DFT results

DFT (PBE) predicts that LaLuAl2O6 (space group R32) (remark: doubtful) has an average distance from the Lu site to its 3 nearest neighbors of 2.218 angstrom.
Experimentally, Au (Fm-3m) has a C44 of 42 GPa (fcc, 298 K), a Poisson's ratio of 0.42 (fcc, as drawn), a longitudinal speed of sound of 3240 m/s (293 K, hard drawn), a transverse speed of sound of 1.2 km/s (approximate) and a Debye temperature of 170 K (3-layer polytype, calorimetric, Debye curve fitted where Cm = half of 3R). DFT-LDA predicts that Au has a second-order elastic constant C44 of 38.11 GPa, an isotropic Poisson ratio (VRH) of 0.439, a longitudinal wave velocity of the polycrystalline aggregate of 3.419 km s⁻¹, a transverse acoustic velocity v_T in polycrystalline form of 1.132 km s⁻¹ and a θ_D from the mean sound velocity of 150.5 K.
GFN1-xTB (tight binding) gives β-Si3N4 (space group P63/m) (-3% uniaxial strain along [1-100]) an orientationally averaged effective hole mass (harmonic average) of 1.628 m_0, an E_strained − E_unstrained of 7.255 meV per atom and a uniaxial tensile stress (negative in compression) of -6.671 GPa.
PBE+D3(BJ) gives SrPbAsI (space group Pmm2) a volume per atom of 45.2 Å³/atom.
DFT (PBEsol) predicts that CsTlI2 (space group P-3m1) has a second-order elastic constant C13 of 10.84 GPa, a second-order elastic constant C33 of 20.97 GPa, a second-order elastic constant C44 of 10.09 GPa, an isotropic Poisson ratio (VRH) of 0.335, a longitudinal wave velocity of the polycrystalline aggregate of 1.972 km s⁻¹ and a transverse acoustic velocity v_T in polycrystalline form of 0.983 km s⁻¹.
When unstrained SrSi6N8 (Imm2) is measured, the volume is 11.64 Å³/atom (diffraction). PET-OMat-S (machine-learned potential) gives SrSi6N8 (space group Imm2) (-4.5% uniaxial strain along [001]) a volume per atom of 11.7 Å³/atom.
PET-MAD-S 1.6 (machine-learned potential) predicts that Ga3NP2 (space group P3m1) (remark: without LO-TO splitting) has a highest-frequency Γ mode without LO–TO splitting of 590 1/cm.
DFT (PBE) gives GaTaCGe (space group P3m1) (-2% biaxial strain in the (0001) plane) a strain along the (0001) plane normal of 1.189 %.
DFT (PBEsol) predicts that HfV3Si8 (space group Amm2) has a density of states within about 0.4 eV of the Fermi energy of 0.536 states/eV per atom.
DFT (PBEsol) predicts that LaNi4Cu (space group P-6m2) (+1.5% uniaxial strain along [0001]) has an average Poisson strain of -0.452 %.
DFT (PBE) predicts that HfTiSi4 (space group F222) has an a-axis lattice constant of 4.948 angstrom, a cell parameter along the b axis of 8.484 angstrom, a unit-cell edge length c of 8.765 angstrom, a D_calc of 6.113 g/cm³ and an average nearest-neighbor distance ⟨d_NN⟩ of 2.598 angstrom.
vdW-DF-cx predicts that KTlAl2Cl8 (space group Cmmm) has an enthalpy of formation of -1.83 eV atom⁻¹.
rev-vdW-DF2 gives Ge2O3H2 (space group R-3) (+1.5% shear strain between [11-20] and [1-100]) an orientationally averaged effective hole mass (harmonic average) of 2.683 m_0, an E_strained − E_unstrained of 0.077 meV per atom and a shear stress of 0.118 GPa.
r2SCAN meta-GGA gives Fe2CoNi (space group I4/mmm) a magnetization M of 1.94 Bohr magnetons per atom.
DFT (PBE) predicts that Cr3Si-type Nb3Pt (-3% biaxial strain in the (111) plane) has a density of states within about 0.2 eV of the Fermi energy of 1.129 states/eV per atom.
DFT (PBEsol) gives Mg6As3P (space group R-3m) a conduction-band effective mass of 0.10 m_0.
Experimentally, unstrained CdIn2Se4 (α, P-42m) has a smallest direct gap of 1.73 eV (absorption edge). DFT (PBEsol) predicts that CdIn2Se4 (space group P-42m) (+1% biaxial strain in the (001) plane) has a theoretical direct band gap of 0.862 eV.
MACE-MPA-0 (machine-learned potential) predicts that NbRh6Ge6 (space group P6/mmm) has a bulk modulus K of 187 GPa.
PET-OMAD-S (machine-learned potential) predicts that AlZrCN (space group P4/mmm) (+1.5% biaxial strain in the (001) plane, other dimensions held) has a lowest zone-center optical phonon frequency (negative if imaginary) of 101.8 1/cm.
RPBE predicts that SnSi2CGe2 (space group I-4m2) (remark: doubtful) has a density of states within about 0.2 eV of the Fermi energy of 0.282 states/eV per atom.
r2SCAN+D3(BJ) predicts that β-Cu2HgI4 (space group I-42m) (+2.4% biaxial strain in the (100) plane) has an orientationally averaged effective hole mass (harmonic average) of 0.547 m_0.
DFT (PBEsol) gives AlGaN2 (space group P4/mmm) an enthalpy of formation of -0.73 eV atom⁻¹.
EAM (force field) gives Fe3Co2Pt (space group P-3m1) a G_Hill of 80.38 GPa, a polycrystalline Young's modulus (Hill) of 215.9 GPa, a second-order elastic constant C11 of 377.2 GPa, a second-order elastic constant C12 of 170.7 GPa, a second-order elastic constant C13 of 139.5 GPa and a second-order elastic constant C33 of 404.8 GPa.
DFT (PBE) gives LuYAl2O6 (space group R32) (-2% biaxial strain in the (0001) plane) a theoretical energy band gap of 5.46 eV.